Computed values

Mg₅Pd₄Co (P4/mmm, No. 123)
functional: MACE-MPA-0 (machine-learned potential)
bulk modulus: 87 GPa

In₅BAlP₇ (R3m, No. 160)
functional: PET-MAD-S 1.6 (machine-learned potential)
bulk modulus: 73 GPa

W3Si2 (P4/mbm)
functional: r²SCAN
bulk modulus: 271 GPa

TaCuSi (P63/mmc)
functional: r²SCAN
bulk modulus: 202 GPa

Fe₃MnPtNi₇ (Pmmm, No. 47)
functional: GGA-PBEsol
bulk modulus: 211 GPa

KCeRu₂O₆ (P4/mmm, No. 123)
functional: SevenNet-l3i5 (machine-learned potential)
bulk modulus: 194 GPa

MgMn₂Zn₃S₂Se₄ (Cm, No. 8)
functional: PET-OMat-S+D3(BJ) (machine-learned potential)
bulk modulus: 60 GPa

RhInCu₂ (Pmm2, No. 25)
functional: PET-OMAD-S (machine-learned potential)
bulk modulus: 142 GPa

Zr₂InC MAX phase
functional: HSE
bulk modulus: 129 GPa
experiment: bulk modulus = 127 GPa (211 MAX phase, hexagonal, powder, high-pressure XRD in DAC)

MnNiSn (P63/mmc)
functional: MACE-MPA-0 (machine-learned potential)
bulk modulus: 109 GPa

In₃GaSb₄ (P4/mmm, No. 123)
functional: PET-MAD-S 1.6 (machine-learned potential)
bulk modulus: 53 GPa

Rb2GeSe2O8 (R-3m)
functional: HSE
bulk modulus: 42 GPa

Sr₂ZrO₂Te₂ (I4/mmm, No. 139)
functional: LDA
bulk modulus: 68 GPa

SnSO₃ (P2₁/m, No. 11)
functional: SevenNet-0 (machine-learned potential)
remark: doubtful: the cell is unstable against strain in DFT
bulk modulus: 16 GPa

Cs₂MgSnS₄ (I4̄2m, No. 121)
functional: r²SCAN
bulk modulus: 24 GPa

strontium bromide (R3̄m, No. 166)
functional: PET-OMat-S+D3(BJ) (machine-learned potential)
bulk modulus: 15 GPa